Computed values

| crystal | symmetry | system | method | remark | average volume per atom [Å³ per atom] | experiment |
|---|---|---|---|---|---|---|
| SSe3SnZr | P3m1 | superlattice period 1 + 1 | SevenNet-l3i5+D3(BJ) (machine-learned potential) | - | 25 | - |
| CaCo2O4Sr | P4/mmm | superlattice period 2 + 2 | BLYP | - | 13 | - |
| AuPt | P4/mmm | superlattice period 1 + 1 | PET-OMAD-S (machine-learned potential) | - | 16 | - |
| Hf2PdSi4Zr | Pm | - | PET-OMat-S (machine-learned potential) | - | 17 | - |
| ClNa | - | - | r2SCAN meta-GGA | doubtful | 22 | volume 22.42 Å³/atom (295 K, diffraction) |
| Hf4CN | I-4m2 | - | PET-OMAD-S (machine-learned potential) | - | 16 | - |
| GeO8Si2Sn | P-4m2 | superlattice period 2 + 2 | SevenNet-l3i5 (machine-learned potential) | - | 21 | - |
| Co2NiPtGe2Si2 | Pmm2 | 1 + 1 superlattice | SCAN | - | 13 | - |